Computed values

rhombohedral lithium thioindate(11-20) slab in R3m, no. 160, 7.5 Å thick film
functional: HSE06@PBE
computed band gap: 3.50 eV
observed: bulk LiInS2 (Pna21): band gap 3.6 eV

rhombohedral tungsten disulfide, freestanding sheet, 1L
functional: PBE+D3(BJ)
computed band gap: 1.93 eV
observed: WS2 (R3m): optical gap 2.0 eV (nanostructure, 1 layer, 295 K, photoluminescence)

monoclinic Pb6 S5 Se1(100) slab in C2/m, no. 12, 19.2 Å thick film
functional: DFT-HSE06
computed band gap: 0.85 eV

tetragonal Cs1 F4 H2 K1 in I422, no. 97
functional: HSE06@PBE
computed band gap: 8.67 eV

MnP-type platinum silicide(010) slab, 7.3 Å thick film
functional: PW91
computed band gap: 0.00 eV
observed: bulk PtSi (B31, Pnma): band gap 0 eV (a metal, no gap)

trigonal ordered Cd0.5Zn0.5Te(11-20) slab in P3m1, no. 156, 11.0 Å thick film
functional: PBE0@PBE
computed band gap: 2.99 eV

rhombohedral Ni3 Pb1 S2 Sn1 in R-3m, no. 166
functional: DFT-r2SCAN
computed band gap: 0.00 eV

rutile germanium dioxide(100) slab, 11.1 Å thick film
functional: DFT-r2SCAN
computed band gap: 2.67 eV
observed: bulk GeO2 (rutile, P42/mnm): band gap 4.6 eV

orthorhombic hafnium silicate(010) slab in Cmmm, no. 65, 9.8 Å thick film
functional: DFT-r2SCAN
computed band gap: 1.60 eV
observed: bulk HfSiO4 (amorphous): band gap 6.0 eV

SrPd2As2 in I4/mmm, (100) surface, 6.7 Å film
functional: PBE+rVV10L
computed band gap: 0.00 eV
observed: bulk SrPd2As2 (ThCr2Si2 type, collapsed tetragonal, I4/mmm): band gap 0 eV (a metal, no gap)

hexagonal boron nitride in P-6m2, no. 187, freestanding sheet, 2-layer slab
functional: LDA (VWN)
computed band gap: 4.33 eV
observed: BN (P-6m2): optical gap 6.15 eV (nanostructure, 1 layer, 4 K, deep-UV reflectance contrast)

monoclinic Hf1 N4 Si2 in Cc, no. 9
functional: HSE06@PBE
computed band gap: 3.18 eV

orthorhombic Nb1 Sb1 Ta2 in Ama2, no. 40
functional: DFT-r2SCAN
computed band gap: 0.00 eV

rhombohedral Be2 I1 P1 in R3m, no. 160, freestanding sheet, 2-layer slab
functional: DFT-HSE06
computed band gap: 1.32 eV

monoclinic Al4 As4 Ga1 In1 Sb2 in Cm, no. 8
functional: PBE0@PBE
computed band gap: 2.12 eV

triclinic Hg1 S2 Te2 Zn3 in P1, no. 1
functional: AM05
computed band gap: 0.00 eV

monoclinic Al3 Ga3 In1 N8 Y1 in Pm, no. 6
functional: TPSS
computed band gap: 1.87 eV

SnGeBi4Se8 in Cm
functional: DFT-HSE06
computed band gap: 0.23 eV

orthorhombic Al3 As2 P1 in Cmc2_1, no. 36
functional: DFT-HSE06
computed band gap: 2.50 eV

monoclinic Pt1 S2 Se2 Sn1 in Pm, no. 6, freestanding sheet, 1L
functional: HSE06@PBE
computed band gap: 1.58 eV

tetragonal Ag1 O4 Sr2(001) slab in I4/mmm, no. 139, 12.5 Å thick film
functional: DFT (LDA)
computed band gap: 0.00 eV

BaSrHf2O6 in Cmmm
functional: HSE06@PBE
computed band gap: 5.32 eV

trigonal Mg1 Te3 Zn2(11-20) slab in P3m1, no. 156, 6.5 Å thick film
functional: HSE06@PBE
computed band gap: 2.45 eV

WMo2 in Fmmm, (010) surface, 4.4 Å film
functional: DFT-PBE
computed band gap: 0.00 eV

trigonal Cd1 Cl6 Pb1 Sn1 in P312, no. 149
functional: HSE06@PBE
computed band gap: 2.57 eV

monoclinic Bi1 Sb1 Se1 Te2 in C2/m, no. 12
functional: DFT (LDA)
computed band gap: 0.00 eV

GeSnO4 in Cmmm, (010) surface, 10.0 Å film
functional: vdW-DF
computed band gap: 0.99 eV

chalcopyrite silver aluminum selenide(110) slab, 10.4 Å thick film
functional: rSCAN
computed band gap: 2.06 eV
observed: bulk AgAlSe2 (I-42d): band gap 2.55 eV

monoclinic Hf1 N2 O1 Ti1 in Cc, no. 9
functional: DFT-HSE06
computed band gap: 2.89 eV

c-boron arsenide(110) slab, 10.2 Å thick film
functional: DFT-HSE06
computed band gap: 1.19 eV
observed: BAs (cubic, F-43m): band gap 2.1 eV (single crystal, (110) face, approximate, interior of cleaved surface, p-type, possible tip-induced band bending, scanning tunnelling spectroscopy)

InBi in P63/mmc
functional: DFT-PBE
computed band gap: 0.00 eV

ZrTiGe2Si2 in C2
functional: vdW-DF-C09
computed band gap: 0.00 eV